Simulation summary

Pb2ZrSnO6 [#25], +0.75% uniaxial strain parallel to [100] | r2SCAN | unit cell dimension a: 4.168 Å | b-axis lattice constant: 5.809 Å | lattice parameter c: 5.903 Å | ρ: 8.369 g/cm^3 | nearest-neighbor distance averaged over all atoms: 2.112 Å | shortest Zr nearest-neighbour distance: 2.034 Å
CaSc2NbO6 [#155], 9 GPa | PBE | unit cell dimension a: 5.568 Å | lattice parameter c: 13.25 Å | ρ: 4.467 g/cm^3 | nearest-neighbor distance averaged over all atoms: 1.986 Å | shortest O nearest-neighbour distance: 1.927 Å | longest O bond length in the first coordination shell: 2.191 Å
vacancy-ordered double perovskite Cs2TeCl6 [Fm-3m], at 3 GPa | PBEsol | unit cell dimension a: 9.907 Å | ρ: 4.140 g/cm^3 | nearest-neighbor distance averaged over all atoms: 2.742 Å | shortest Cl nearest-neighbour distance: 2.525 Å | longest Cl bond length in the first coordination shell: 2.525 Å | volume change: -14.55 %; vs expt.: Cs2TeCl6 (cubic, Fm-3m) at ambient pressure: a = 10.447 Å (X-ray diffraction), density = 3.51 g/cm³
Zn5S2Se2Te [R3m] | PBE | unit cell dimension a: 4.039 Å | lattice parameter c: 49.62 Å | ρ: 4.809 g/cm^3 | nearest-neighbor distance averaged over all atoms: 2.429 Å
CoAuRuAl [#47], 9 GPa | PBEsol | unit cell dimension a: 3.959 Å | b-axis lattice constant: 3.314 Å | lattice parameter c: 3.976 Å | ρ: 12.22 g/cm^3 | nearest-neighbor distance averaged over all atoms: 2.582 Å | average nearest-neighbor distance at the 12-coordinate Co site: 2.658 Å
VTaSe4 [#187], FM | PBE+D3(BJ) | unit cell dimension a: 3.367 Å | lattice parameter c: 12.46 Å | ρ: 7.436 g/cm^3 | nearest-neighbor distance averaged over all atoms: 2.542 Å
ZrMoN2 [C2/m], -1.6% biaxial strain in the (001) plane | PBEsol | unit cell dimension a: 14.99 Å | b-axis lattice constant: 2.975 Å | lattice parameter c: 5.794 Å | ρ: 8.300 g/cm^3 | nearest-neighbor distance averaged over all atoms: 2.169 Å | shortest Mo nearest-neighbour distance: 2.120 Å
WSeTe [#6] | PBE+D3(BJ) | unit cell dimension a: 6.094 Å | b-axis lattice constant: 3.369 Å | lattice parameter c: 13.45 Å | ρ: 9.428 g/cm^3 | nearest-neighbor distance averaged over all atoms: 2.636 Å | conventional unit-cell parameter β: 95.12 degrees
Er2Ti6Fe7In15 [#5] | PBE | unit cell dimension a: 13.06 Å | b-axis lattice constant: 13.23 Å | lattice parameter c: 9.223 Å | conventional unit-cell parameter β: 134.5 degrees
InGaPAs [Pmn21] | PBE | unit cell dimension a: 4.140 Å | b-axis lattice constant: 8.269 Å | lattice parameter c: 5.847 Å | ρ: 4.819 g/cm^3 | nearest-neighbor distance averaged over all atoms: 2.456 Å | shortest As nearest-neighbour distance: 2.494 Å
Ca3Zn6As3BiP2 [#157] | PBE | unit cell dimension a: 7.295 Å | lattice parameter c: 7.086 Å | ρ: 5.126 g/cm^3 | nearest-neighbor distance averaged over all atoms: 2.601 Å | shortest Zn nearest-neighbour distance: 2.442 Å | longest Zn bond length in the first coordination shell: 2.946 Å
HgSbSe2 [#156] | PBE | unit cell dimension a: 4.849 Å | lattice parameter c: 6.915 Å | ρ: 5.664 g/cm^3 | nearest-neighbor distance averaged over all atoms: 2.739 Å
AuAg7InSn [#6] | PBEsol | unit cell dimension a: 5.077 Å | b-axis lattice constant: 3.076 Å | lattice parameter c: 11.72 Å | ρ: 10.84 g/cm^3 | nearest-neighbor distance averaged over all atoms: 2.853 Å | conventional unit-cell parameter β: 97.05 degrees
TiTaGe2Si2 [#5] | r2SCAN | unit cell dimension a: 4.897 Å | b-axis lattice constant: 8.492 Å | lattice parameter c: 4.981 Å | ρ: 7.905 g/cm^3 | nearest-neighbor distance averaged over all atoms: 2.575 Å | conventional unit-cell parameter β: 119.2 degrees
fergusonite yttrium orthoniobate, -1.6% uniaxial strain parallel to [100] | PBEsol | unit cell dimension a: 6.884 Å | b-axis lattice constant: 10.94 Å | lattice parameter c: 5.035 Å | ρ: 5.659 g/cm^3 | nearest-neighbor distance averaged over all atoms: 1.951 Å | shortest O nearest-neighbour distance: 1.853 Å; vs expt.: YNbO4 (C2/c): a = 7.645, b = 10.999, c = 5.317 Å (structure refinement by Weitzel & Schröcke, on the paper's own axes); unstrained YNbO4 (C2/c): density = 5.52 g/cm³
BaZrIn6 [#123], -1% uniaxial strain parallel to [001] | PBEsol | unit cell dimension a: 4.653 Å | lattice parameter c: 9.211 Å | ρ: 7.640 g/cm^3 | nearest-neighbor distance averaged over all atoms: 3.181 Å | shortest Ba nearest-neighbour distance: 3.290 Å | longest Ba bond length in the first coordination shell: 3.408 Å
W3Mo2 [Fmmm], -2% biaxial strain in the (001) plane | PBEsol | unit cell dimension a: 3.083 Å | b-axis lattice constant: 4.360 Å | lattice parameter c: 22.64 Å | ρ: 16.22 g/cm^3 | nearest-neighbor distance averaged over all atoms: 2.670 Å | shortest W nearest-neighbour distance: 2.670 Å
Ba2TiSnO6 [#123], ε_biax = -2.25% in the (110) plane | PBEsol | unit cell dimension a: 4.051 Å | lattice parameter c: 7.915 Å | ρ: 6.871 g/cm^3 | nearest-neighbor distance averaged over all atoms: 2.144 Å | shortest Ti nearest-neighbour distance: 1.907 Å | longest Ti bond length in the first coordination shell: 2.026 Å
Rb2PbO3 [#63], +1.6% uniaxial strain parallel to [100] | PBEsol | unit cell dimension a: 10.95 Å | b-axis lattice constant: 7.424 Å | lattice parameter c: 6.027 Å | ρ: 5.775 g/cm^3 | nearest-neighbor distance averaged over all atoms: 2.318 Å | shortest Pb nearest-neighbour distance: 2.031 Å; vs expt.: unstrained Rb2PbO3 (Pnma): density = 5.69 g/cm³ (directly measured, not X-ray density)
matlockite (PbFCl) [P4/nmm], -3% biaxial strain in the (001) plane | PBE | unit cell dimension a: 4.019 Å | lattice parameter c: 7.744 Å | ρ: 6.947 g/cm^3 | nearest-neighbor distance averaged over all atoms: 2.719 Å | shortest F nearest-neighbour distance: 2.546 Å | longest F bond length in the first coordination shell: 2.546 Å; vs expt.: unstrained PbFCl (tetragonal, P4/nmm): density = 7.05 g/cm³ (298 K); unstrained PbFCl (matlockite, P4/nmm): a = 4.09, c = 7.21 Å
Cs4ClBr3 [Cmmm], -1.5% biaxial strain in the (001) plane | PBE | unit cell dimension a: 8.557 Å | b-axis lattice constant: 17.11 Å | lattice parameter c: 4.367 Å | ρ: 4.192 g/cm^3 | nearest-neighbor distance averaged over all atoms: 3.703 Å | shortest Cl nearest-neighbour distance: 3.684 Å
LuYAl2O6 [#155], ε_biax = +2% in the (0001) plane | PBE | unit cell dimension a: 5.385 Å | lattice parameter c: 12.56 Å | ρ: 6.533 g/cm^3 | nearest-neighbor distance averaged over all atoms: 1.989 Å | shortest Lu nearest-neighbour distance: 2.209 Å | longest Lu bond length in the first coordination shell: 2.209 Å
ordered Ge1.5Si1.5N4 [#146], +0.5% uniaxial strain parallel to [0001] | PBE | unit cell dimension a: 9.431 Å | lattice parameter c: 5.824 Å | ρ: 4.599 g/cm^3 | nearest-neighbor distance averaged over all atoms: 1.775 Å | shortest Si nearest-neighbour distance: 1.743 Å | longest Si bond length in the first coordination shell: 1.799 Å
HfTi2N3 [#139] | PBE | unit cell dimension a: 3.094 Å | lattice parameter c: 13.15 Å | ρ: 8.343 g/cm^3 | nearest-neighbor distance averaged over all atoms: 2.110 Å
ordered Sn0.0625Ge0.3125Si0.625 [#1] | PBEsol | unit cell dimension a: 6.830 Å | b-axis lattice constant: 7.887 Å | lattice parameter c: 7.887 Å | ρ: 3.647 g/cm^3 | nearest-neighbor distance averaged over all atoms: 2.380 Å | shortest Sn nearest-neighbour distance: 2.524 Å
dinickel germanide [#62], ε_biax = +1.5% in the (010) plane | PBE | unit cell dimension a: 5.236 Å | b-axis lattice constant: 3.779 Å | lattice parameter c: 7.383 Å | ρ: 8.641 g/cm^3 | nearest-neighbor distance averaged over all atoms: 2.393 Å | shortest Ni nearest-neighbour distance: 2.377 Å
MoReS3Se [#156] | PBE+D3(BJ) | unit cell dimension a: 3.211 Å | lattice parameter c: 12.01 Å | ρ: 7.080 g/cm^3 | nearest-neighbor distance averaged over all atoms: 2.417 Å
SnHfSi2O8 [#44] | r2SCAN | unit cell dimension a: 6.345 Å | b-axis lattice constant: 6.409 Å | lattice parameter c: 5.933 Å | ρ: 6.627 g/cm^3 | nearest-neighbor distance averaged over all atoms: 1.806 Å | shortest Hf nearest-neighbour distance: 2.012 Å
SrZn2Ge2 [#139], ε_biax = -2% in the (001) plane | r2SCAN | unit cell dimension a: 4.298 Å | lattice parameter c: 10.72 Å | ρ: 6.098 g/cm^3 | nearest-neighbor distance averaged over all atoms: 2.709 Å | shortest Sr nearest-neighbour distance: 3.298 Å | longest Sr bond length in the first coordination shell: 3.435 Å; vs expt.: unstrained SrZn2Ge2 (I4/mmm): a = 4.37, c = 10.61 Å
trigonal tellurium, +1.5% uniaxial strain parallel to [11-20] | PBE+D3(BJ) | unit cell dimension a: 4.301 Å | lattice parameter c: 5.932 Å | ρ: 6.627 g/cm^3 | nearest-neighbor distance averaged over all atoms: 2.932 Å | shortest Te nearest-neighbour distance: 2.932 Å | longest Te bond length in the first coordination shell: 2.936 Å; vs expt.: unstrained Te (A8, P3121): a = 4.46, c = 5.93 Å; unstrained Te (hexagonal-rhombohedral, metallic, P3121): density = 6.24 g/cm³
Cu2FeGeTe4 [#121], 4 GPa | PBEsol | unit cell dimension a: 5.836 Å | lattice parameter c: 11.56 Å | ρ: 6.462 g/cm^3 | nearest-neighbor distance averaged over all atoms: 2.502 Å | average nearest-neighbor distance at the 4-coordinate Fe site: 2.483 Å
Sb4S3Se3 [Pmc21], +1.2% uniaxial strain along [001] | PBE+D3(BJ) | unit cell dimension a: 3.909 Å | b-axis lattice constant: 11.09 Å | lattice parameter c: 11.46 Å | ρ: 5.483 g/cm^3 | nearest-neighbor distance averaged over all atoms: 2.623 Å | shortest S nearest-neighbour distance: 2.582 Å